Simulation summary

- lanthanum scandium oxide (LaScO$_{3}$) (P3m1): HSEsol computed VBM–CBM gap 4.15 eV [experiment: LaScO3 (Pnma): band gap = 6.0 eV (onset of optical conductivity)]
- half-Heusler LiInGe: revPBE computed VBM–CBM gap 0.00 eV
- WReS4, sheet, +2% uniaxial strain along a shortest lattice vector: PBEsol computed VBM–CBM gap 0.00 eV
- VNbC$_{2}$ (P4/mmm): PBEsol computed VBM–CBM gap 0.00 eV
- AlB$_{5}$N$_{6}$ (R32), +2% (0001) biaxial strain, out-of-plane dimension fixed: PBE0@PBE computed VBM–CBM gap 5.79 eV
- argutite (germanium oxide), +1.5% axial strain along [001] at fixed cross-section: LDA computed VBM–CBM gap 1.25 eV [experiment: unstrained GeO2 (rutile, P42/mnm): band gap = 4.68 eV (10 K, optical absorption)]
- ordered In$_{0.75}$Ga$_{0.25}$Te (I422): PBE (remark: doubtful: the gap is so narrow that the bands may be crossed or inverted) computed VBM–CBM gap 0.11 eV
- ordered Hf$_{0.5}$Zr$_{0.5}$GeO$_{4}$ (I-4), (001) plane strained biaxially by +1.6%: HSE06@PBE computed VBM–CBM gap 5.55 eV
- ringwoodite (dimagnesium silicate), -3% (001) biaxial strain, out-of-plane dimension fixed: mBJ computed VBM–CBM gap 7.51 eV [experiment: unstrained Mg2SiO4 (forsterite, Pnma): band gap = 8.8 eV (298 K, approximate value)]
- ordered PbZr$_{0.5}$Ti$_{0.5}$O$_{3}$ (I4mm), +2.4% axial strain in the [001] direction: LAK computed VBM–CBM gap 2.83 eV
- Y$_{2}$ScGaAlN$_{5}$ (Cm), -1.5% axial strain in the [100] direction: LDA computed VBM–CBM gap 0.82 eV
- Pb$_{2}$TiSnO$_{6}$ (Pmm2), -0.5% axial strain in the [100] direction: r2SCAN computed VBM–CBM gap 2.73 eV